First-principles data

DFT-r2SCAN run on CsAuSe (Cmcm) finished: lattice parameter a = 7.244 Å, unit-cell edge length b = 8.704 Å, length of lattice vector c = 7.020 Å, crystal density = 6.135 g/cm^3, average nearest-neighbor distance ⟨d_NN⟩ = 2.843 Å; vs experiment: a = 7.165, b = 8.625, c = 6.862 Å (diffraction, on the paper's own axes)
DFT-r2SCAN run on SnCu₂Te₃ (No. 44), +1% (010) biaxial strain finished: V/N = 29.1 Å³ per atom
DFT-HSE06 run on CuHfSc₂ (No. 123), under uniaxial strain of +1% in the [001] direction finished: calculated energy gap = 0.00 eV
DFT-HSE06 run on NaRbTeSe (P3m1) finished: calculated lowest direct bandgap = 1.812 eV